Simulation summary

[HSE06 hybrid DFT] Cd3Mg4Te8Zn [#5]: atomic volume = 33.7 Å^3/atom
[HSE06 hybrid DFT] AuBa2FO2 [#166]: atomic volume = 22.7 Å^3/atom
[r2SCAN meta-GGA] Zr3N [R-3c]: atomic volume = 18.3 Å^3/atom
[MACE-MPA-0 (machine-learned potential)] C5Hf2Ta2V [#8]: atomic volume = 11.2 Å^3/atom
[r2SCAN meta-GGA] AgF5HSb [#107]: atomic volume = 17.9 Å^3/atom
[optPBE-vdW] RuPd3SiGe3 [Pm]: atomic volume = 16.0 Å^3/atom
[PET-OMAD-S (machine-learned potential)] Al2ScSi2 [#164]: atomic volume = 18.1 Å^3/atom
[r²SCAN+rVV10] Bi4Se4TeS [C2/m]: atomic volume = 29.6 Å^3/atom
[r2SCAN meta-GGA] trititanium aluminide (Ti3Al) [#194]: atomic volume = 16.6 Å^3/atom [experiment: volume 16.72 Å³/atom (300 K, diffraction)]
[r2SCAN meta-GGA] Hf3NiRh4 [#123]: atomic volume = 15.8 Å^3/atom
[BEEF-vdW] CaMg5P4 [#164]: atomic volume = 20.7 Å^3/atom
[r2SCAN meta-GGA] HfMo2V8W [#156]: atomic volume = 14.6 Å^3/atom
[r2SCAN meta-GGA] titanium orthosilicate (TiSiO4) [#113]: atomic volume = 9.1 Å^3/atom
[rev-vdW-DF2] Nb3ReSe8 [#8]: atomic volume = 21.3 Å^3/atom
[SG4] Fr2KCl3 [P-3m1]: atomic volume = 39.9 Å^3/atom
[r²SCAN+D4] PS2SeZn [#12]: atomic volume = 21.1 Å^3/atom